WC run on VCu3 (space group Pm-3m) finished: magnetic moment = 0.74 μ_B/atom
PBEsol run on Sn2O3 (space group R-3) finished: average electronic part of the relative permittivity = 4.741, static refractive index n(0) averaged over directions = 2.177, optical birefringence (extraordinary minus ordinary) = -0.104
r2SCAN+D3(BJ) run on MgGa2SiN4 (space group I-42m), external pressure of 9 GPa (remark: without LO-TO splitting) finished: highest-frequency Γ mode without LO–TO splitting = 857 cm^-1
PET-OMat-S (machine-learned potential) run on BeO2 (space group Pa-3) finished: volume per atom = 6.7 Å³ per atom
PET-OMat-S (machine-learned potential) run on CoPt3Si8 (space group Pm-3m) finished: formation enthalpy = -0.45 eV/atom
DSH run on Cs2PdBr4 (space group I4/mmm), on the lattice of Rb2PdBr4 finished: calculated energy band gap = 4.72 eV
PBE0 run on fluorite-type CrO2 finished: volume per atom = 8.4 Å³ per atom; vs experiment: CrO2 (P42/mnm): volume 9.50 Å³/atom (diffraction)
PBEsol run on Ni2Ir (space group P-6m2) (remark: without LO-TO splitting) finished: highest-frequency Γ mode without LO–TO splitting = 285 cm^-1
SevenNet-l3i5 (machine-learned potential) run on TiSiC2 (space group R3m), (0001) plane strained biaxially by +1% finished: strain energy = 2.455 meV/atom, ⟨σ_∥⟩ (tension positive) = 3.331 GPa
r2SCAN run on CdZn5Te6 (space group R3m) (remark: without LO-TO splitting) finished: highest-frequency Γ mode without LO–TO splitting = 198 cm^-1
PBEsol run on Al3GaO6 (space group Pc), -1% uniaxial strain along [010] finished: lowest zone-center optical phonon frequency (negative if imaginary) = 165.8 cm^-1, average electronic part of the relative permittivity = 3.728, static refractive index n(0) averaged over directions = 1.931
PET-OMAD-S (machine-learned potential) run on Lu4SnC2Sb (space group P-6m2) finished: lowest zone-center optical phonon frequency (negative if imaginary) = 38.09 cm^-1
PBEsol run on BaCdTiSe4 (space group P4/nbm), keeping the BaZnTiSe4 lattice finished: calculated energy band gap = 1.41 eV
mTASK run on Cs2Pt3Te4 (space group Fmmm) (remark: doubtful) finished: average electron effective mass = 0.88 m_e
SevenNet-0 (machine-learned potential) run on Cs2NaAsBr6 (space group Fm-3m) finished: volume per atom = 36.3 Å³ per atom
MACE-MPA-0 (machine-learned potential) run on MnGa4 (space group Im-3m), +2% biaxial strain in the (111) plane finished: largest normal-mode wavenumber at the simulation cell's Brillouin-zone center = 261.0 cm^-1, strain energy = 7.302 meV/atom, ⟨σ_∥⟩ (tension positive) = 3.193 GPa
HISS run on Nb3WCN2 (space group Imm2) finished: volume per atom = 11.5 Å³ per atom
r2SCAN run on NaGaPbO4 (space group I-4) finished: volume per atom = 16.5 Å³ per atom
PET-MAD-S 1.6 (machine-learned potential) run on Cd3Zn2STe4 (space group Cm) finished: volume per atom = 30.3 Å³ per atom
HSEsol+SOC run on Pb7Ge4Si (space group P3m1) finished: calculated energy band gap = 0.00 eV
MS0 run on Y2RhAuAl4 (space group Amm2) finished: N(E) within ~0.2 eV of E_F = 0.391 states/eV per atom
N12 run on MgCdZn2Se4 (space group R3m), keeping the MgCdZn2S4 lattice finished: calculated min. direct gap = 1.417 eV
r2SCAN+rVV10 run on AgHg2AlTe4 (space group I-42m) finished: average electron effective mass = 0.05 m_e
GW (G0W0@HSE06) run on tetradymite-type Sb2SeTe2, +2.25% shear, axes [1-100] and [0001] finished: calculated min. direct gap = 0.373 eV; vs experiment: unstrained Sb2SeTe2 (R-3m): band gap 0.34 eV (296 K, optical transmission)